DFT results

Experimentally, LaSi2 (I41/amd) has a = 4.272, c = 13.72 Å (ThSi2 type). Within HSE06 hybrid DFT, alpha-ThSi2-type lanthanum disilicide is found to have a unit-cell parameter a of 4.398 Å and a c of 13.477 Å.
Experiment gives Ni2Sc (Fd-3m) a = 6.906 Å (diffraction). Within BLYP, C15 Ni$_2$Sc is found to have a unit-cell parameter a of 6.998 Å.
As measured, Ni3S2 (R32) has a = 5.73, c = 7.13 Å (heazlewoodite). Within r2SCAN meta-GGA, rhombohedral nickel subsulfide is found to have a unit-cell parameter a of 5.676 Å and a c of 7.059 Å.
In the lab, Sn2RbBr5 (I4/mcm) shows a = 8.433, c = 14.735 Å (tetragonal, (NH4)Pb2Br5 type, 295 K, neutron powder diffraction). tetragonal Sn$_2$RbBr$_5$ [I4/mcm, tetragonal] was studied in rev-vdW-DF2, where its unit-cell parameter a equals 8.358 Å and its c equals 14.536 Å.